DFT results

formula, space group, system, functional, remark, result, experiment
WRu2, Fd-3m, -, PET-MAD-S 1.6 (machine-learned potential), -, formation energy from the elements 0.4 eV/atom, -
hexagonal Zr2S3Se, "P-6m2, no. 187", -, PBE+D3(BJ), doubtful, average DOS within approximately ±0.4 eV of the Fermi level 0.257 states/eV per atom, -
W2Hf2Se7Te, P3m1, -, PBE+D3(BJ), -, volumetric mass density 8.669 g/cm³; avg. NN distance rNN 2.622 angstrom; unit cell dimension a 3.481 angstrom; length of lattice vector c 25.64 angstrom; mean Hf-site bond distance (CN = 6) 2.646 angstrom, -
GaTe, -, nanosheet, DFT-PBEsol, -, electron affinity 3.8 eV, -
orthorhombic Nb2CrSi6, "C222, no. 21", -, DFT (LDA), -, average DOS within approximately ±0.2 eV of the Fermi level 0.423 states/eV per atom, -
rhombohedral InTe, "R3m, no. 160", -, DFT (LDA), -, volume per atom 34 Å^3/atom, InTe (Fm-3m): volume 29.22 Å³/atom (diffraction)
tetragonal Si2CGe, "I-42d, no. 122", "+1.5% biaxial strain in the (100) plane, other dimensions held", PET-OMat-S (machine-learned potential), -, strain energy per atom 6.109 meV per atom; average of the two in-plane principal stresses (tension taken as positive) 4.185 GPa, -
tetragonal In2PAs, "P-4m2, no. 115", +0.75% uniaxial strain along [001], DFT-PBEsol, -, volume per atom 27 Å^3/atom, -
PbSnO3, I4/m, -, DFT-PBE, -, relative energy vs. the Pm-3m polymorph -39.48 meV per atom, -
cubic InN, -, -, DFT-PBE, -, volumetric mass density 6.629 g/cm³; avg. NN distance rNN 2.188 angstrom; unit cell dimension a 5.054 angstrom; minimum distance from In to any other atom 2.188 angstrom, "density 6.97 g/cm³ (cubic, X-ray), a = 4.98 Å (3C, 298 K)"
TaNbO4, P-421m, -, DFT-PBE, -, volume per atom 12 Å^3/atom, -
cubic AlP, -, -2% biaxial strain in the (110) plane, GFN1-xTB (tight binding), -, volume per atom 21 Å^3/atom, -
PtNi3GeSi3, Pm, -1.5% uniaxial strain along [001], SevenNet-l3i5 (machine-learned potential), -, strain energy per atom 0.805 meV per atom; applied uniaxial stress (σ > 0 for tension) -1.297 GPa, -
trigonal Na2PdC2, "P-3m1, no. 164", -, DFT-PBEsol, -, volumetric mass density 3.268 g/cm³; avg. NN distance rNN 1.952 angstrom; unit cell dimension a 4.453 angstrom; length of lattice vector c 5.220 angstrom; mean Na-site bond distance (CN = 12) 3.038 angstrom, a = 4.464 Å (powder diffraction)
palmierite-type Sr3V2O8, -, +2.4% uniaxial strain along [0001], DFT-PBEsol, -, lowest zone-center optical phonon frequency (negative if imaginary) -73.91 cm-1; ε∞ (isotropic average) 3.913; long-wavelength index of refraction (isotropic average) 1.978; ne − no 0.010, -
orthorhombic BaFe7O9, "Pmm2, no. 25", -, DFT-r2SCAN, -, net spin moment 0.2 μB per atom, -
tetragonal TaAl, "P4/mmm, no. 123", -, PET-OMAD-S (machine-learned potential), -, volume per atom 16 Å^3/atom, -
NaNiTeO4, Imma, -, PBE+U, -, net spin moment 0.0 μB per atom, -
rhombohedral GeSb2SeTe3, "R3m, no. 160", -1.2% uniaxial strain along [0001], DFT-PBEsol, -, strain energy per atom 0.595 meV per atom; applied uniaxial stress (σ > 0 for tension) -0.498 GPa, -
monoclinic Zn2ScAl3O8, "Cm, no. 8", -, DFT-PBE, -, formation energy from the elements -2.6 eV/atom, -
orthorhombic WMo2VO8, "Pmm2, no. 25", -, DFT-PBE, doubtful, average DOS within approximately ±0.4 eV of the Fermi level 0.170 states/eV per atom, -
RbScPBr, R3m, -, MACE-MPA-0 (machine-learned potential), -, lowest zone-center optical phonon frequency (negative if imaginary) 66.82 cm-1, -
W2Mo2S7Se, Cm, -1% uniaxial strain along [001], MACE-MPA-0+D3(BJ) (machine-learned potential), -, strain energy per atom 1.436 meV per atom; applied uniaxial stress (σ > 0 for tension) -2.517 GPa, -
W2Mo2S3Se5, P3m1, -3% biaxial strain in the (0001) plane, PBE+D3(BJ), -, electron effective mass 0.46 m_e, -
trigonal AuSbSn2, "P-3m1, no. 164", -, DFT-PBE, -, volumetric mass density 8.429 g/cm³; avg. NN distance rNN 2.962 angstrom; unit cell dimension a 4.410 angstrom; length of lattice vector c 6.505 angstrom; mean Sb-site bond distance (CN = 8) 3.184 angstrom, -
SnGeSi2O8, Immm, -, DFT-HSE06, -, calculated Eg 4.5 eV, -
trigonal WHfS3Te, "P3m1, no. 156", -, PBE+D3(BJ), -, volume per atom 21 Å^3/atom, -
face-centered cubic Er, -, -, DFT-PBEsol, -, volume per atom 30 Å^3/atom, "Er (P63/mmc): volume 30.50 Å³/atom (43 K, diffraction)"
wurtzite ZnSe, P63mc, -, PET-MAD-S 1.6+D3(BJ) (machine-learned potential), -, volume per atom 22 Å^3/atom, volume 22.39 Å³/atom (diffraction)
hexagonal Zn4InGaO7, "P6_3/mmc, no. 194", +1.2% biaxial strain in the (0001) plane, DFT-PBE, -, lattice strain perpendicular to the (0001) planes -1.024 %, -
Y4Te3, R-3m, -, DFT (LDA), -, average DOS within approximately ±0.2 eV of the Fermi level 0.607 states/eV per atom, -
TaNb3N4, P-6m2, -, PET-MAD-S 1.6 (machine-learned potential), -, modulus of rigidity (Hill average) 182.8 GPa; Hill Young's modulus EH 439.5 GPa; elastic stiffness coefficient c11 487.7 GPa; elastic stiffness coefficient c12 174.2 GPa; elastic stiffness coefficient c13 74.37 GPa; elastic stiffness coefficient c33 591.2 GPa, -